{"compound": "CaH2O2", "system": "free-standing 2D crystal", "method": "DFT-PBE", "ionization potential (IP) [eV]": 4.90}
{"compound": "hexagonal magnesium sulfide", "space_group": "P6_3mc, #186", "observed": "MgS (Fm-3m): density 2.68 g/cm³ (pycnometry)", "method": "DFT-PBEsol", "lattice parameter a [angstrom]": 4.010, "lattice constant c [angstrom]": 12.96, "density [g/cm³]": 2.074, "average nearest-neighbour interatomic distance [angstrom]": 2.446, "minimum first-shell coordination distance d_min of S [angstrom]": 2.444, "distance from S to its farthest first-shell neighbor [angstrom]": 2.454}
{"compound": "trigonal ordered Sn0.625Si0.375", "space_group": "P3m1, #156", "method": "GFN1-xTB (tight binding)", "G_H [GPa]": 17.52, "Young's modulus (Voigt–Reuss–Hill average) [GPa]": 46.79, "elastic stiffness constant C11 [GPa]": 65.31, "elastic stiffness constant C12 [GPa]": 30.42, "elastic stiffness constant C13 [GPa]": 35.76, "elastic stiffness constant C33 [GPa]": 103.1}
{"compound": "Pb2RuTiO6", "space_group": "I4/m", "method": "DFT-PBEsol", "mean density of states in a window of roughly ±0.2 eV centred on E_F [states/eV per atom]": 0.314, "spin polarisation in the vicinity of the Fermi level [%]": -52.43, "largest local magnetic moment (spin contribution) [μB]": 1.311}
{"compound": "tetragonal scandium tantalate", "space_group": "I4_1/a, #88", "system": "shear strain of +3.38% between the [110] and [001] directions", "method": "DFT-r2SCAN", "average nearest-neighbour interatomic distance [angstrom]": 1.940, "minimum first-shell coordination distance d_min of O [angstrom]": 1.895, "distance from O to its farthest first-shell neighbor [angstrom]": 1.901}
{"compound": "half-Heusler ScNiBi", "space_group": "F-43m", "method": "MACE-MPA-0 (machine-learned potential)", "V/N [Å3/atom]": 20.5}
{"compound": "α-cristobalite silica", "space_group": "P4_12_12, #92", "system": "+2.4% equibiaxial strain in (001)", "method": "DFT-PBEsol", "E(ε) − E(0) [meV per atom]": 1.842, "mean in-plane stress (negative in compression) [GPa]": 1.147}
{"compound": "monoclinic Al8Ni2PtRu", "space_group": "C2, #5", "method": "SCAN", "mean density of states in a window of roughly ±0.4 eV centred on E_F [states/eV per atom]": 0.411}
{"compound": "tetragonal AgCsFCl", "space_group": "P4/mmm, #123", "method": "DFT-PBEsol", "formation energy per atom [eV/atom]": -1.28}
{"compound": "Ga3AlN4", "space_group": "P-43m", "observed": "Al0.25Ga0.75N (alloy): optical gap 4.2 eV (film, nanostructure, 10 K, approximate absorption edge, waveguide layer in GaN quantum dot heterostructure, photoluminescence excitation)", "method": "HSE06@PBE", "calculated bandgap energy [eV]": 3.64}
{"compound": "Al4AsSb3", "space_group": "R3m", "method": "PET-OMat-S (machine-learned potential)", "V/N [Å3/atom]": 28.5}
{"compound": "monoclinic GaCo2LiO4", "space_group": "C2/m, #12", "system": "+2% equibiaxial strain in (001)", "method": "WC", "remark": "doubtful", "mean density of states in a window of roughly ±0.2 eV centred on E_F [states/eV per atom]": 0.073}
{"compound": "4H-silver", "space_group": "P6_3/mmc, #194", "system": "relaxed from P63/mmc", "observed": "Ag (fcc, Fm-3m): bulk modulus 100.7 GPa", "method": "DFT (LDA)", "compression modulus [GPa]": 134}
{"compound": "zinc-blende GaAs", "space_group": "F-43m", "system": "-0.8% uniaxial strain along [110]", "method": "bond-order (force field)", "E(ε) − E(0) [meV per atom]": 0.492, "applied uniaxial stress (σ > 0 for tension) [GPa]": -0.868}
{"compound": "rock-salt barium telluride", "space_group": "Fm-3m, #225", "method": "DFT (LDA)", "G_H [GPa]": 19.17, "Young's modulus (Voigt–Reuss–Hill average) [GPa]": 48.74, "elastic stiffness constant C11 [GPa]": 88.14, "elastic stiffness constant C12 [GPa]": 9.15, "elastic stiffness constant C44 [GPa]": 11.27}
{"compound": "SnSiO4", "space_group": "P2", "system": "+2.4% biaxial strain in the (100) plane", "method": "MACE-MPA-0 (machine-learned potential)", "V/N [Å3/atom]": 15.3}
{"compound": "In3As2Sb", "space_group": "Imm2", "method": "PET-OMat-S (machine-learned potential)", "Debye temperature Θ_D from the average sound velocity [K]": 212.7}
{"compound": "hexagonal InAg", "space_group": "P-6m2, #187", "method": "DFT-PBEsol", "V/N [Å3/atom]": 19.9}
{"compound": "trigonal ordered PtS0.75Se1.25", "space_group": "P3m1, #156", "method": "DFT-r2SCAN", "mean density of states in a window of roughly ±0.4 eV centred on E_F [states/eV per atom]": 0.166}
{"compound": "tetragonal MoTiSr2O6", "space_group": "I4/m, #87", "system": "under uniaxial strain of -3% in the [100] direction", "method": "CHGNet 0.3.0 (machine-learned potential)", "V/N [Å3/atom]": 12.7}
{"compound": "B1 lead sulfide", "system": "+2.4% axial strain along [001] at fixed cross-section", "method": "PET-OMat-S (machine-learned potential)", "softest optical mode frequency at q = 0 (negative if unstable) [cm-1]": -55.74}
{"compound": "Ti2TaVC4", "space_group": "C2/m", "system": "-4.5% biaxial strain in the (001) plane", "method": "DFT-PBEsol", "distance from Ti to its farthest first-shell neighbor [angstrom]": 2.228, "strain perpendicular to the (001) plane [%]": 2.668}
{"compound": "KLuSn2O6", "space_group": "P4/mmm", "method": "DFT-PBEsol", "G_H [GPa]": 88.18, "Young's modulus (Voigt–Reuss–Hill average) [GPa]": 223.6, "elastic stiffness constant C11 [GPa]": 303.9, "elastic stiffness constant C12 [GPa]": 81.90, "elastic stiffness constant C13 [GPa]": 86.02}
{"compound": "LiF", "space_group": "Fm-3m", "observed": "electronic permittivity 1.9 (table mostly at 300 K), refractive index 1.392 (at 632.8 nm)", "method": "DFT-PBE", "⟨ε_∞⟩": 2.015, "directionally averaged long-wavelength refractive index": 1.420, "optical anisotropy Δn (n_e − n_o)": 0.000}
{"compound": "orthorhombic NiZn2H4", "space_group": "Cmmm, #65", "method": "DFT-PBEsol", "V/N [Å3/atom]": 7.8}
{"compound": "tetragonal TaTiSi2", "space_group": "P4/mmm, #123", "method": "PET-OMat-S (machine-learned potential)", "remark": "without LO-TO splitting", "highest Γ-point phonon frequency [cm-1]": 376}
{"compound": "tetragonal RuHfSn2O6", "space_group": "I4/m, #87", "method": "DFT-PBEsol", "mean density of states in a window of roughly ±0.2 eV centred on E_F [states/eV per atom]": 0.365, "spin polarisation in the vicinity of the Fermi level [%]": -59.20, "largest local magnetic moment (spin contribution) [μB]": 1.271}
{"compound": "rhombohedral barium carbonate", "space_group": "R3m, #160", "method": "HSE06@PBE", "calculated bandgap energy [eV]": 6.46}
{"compound": "diamond-cubic Ge", "space_group": "Fd-3m", "observed": "volume 22.63 Å³/atom (diffraction)", "method": "DFT-PBE", "V/N [Å3/atom]": 23.9}
{"compound": "monoclinic NbV2FeO8", "space_group": "C2/m, #12", "method": "DFT-PBE", "remark": "not the ground state", "formation energy per atom [eV/atom]": -2.18}
{"compound": "β-InSe", "space_group": "P63/mmc", "observed": "band gap 1.27 eV (300 K, optical absorption)", "method": "PBE+D3(BJ)", "calculated minimum direct band gap [eV]": 0.362}
{"compound": "trigonal ordered CuIn0.5Ga0.5O2", "space_group": "P-3m1, #164", "system": "under uniaxial strain of +1.5% in the [0001] direction", "method": "DFT-PBEsol", "remark": "without LO-TO splitting", "highest Γ-point phonon frequency [cm-1]": 700}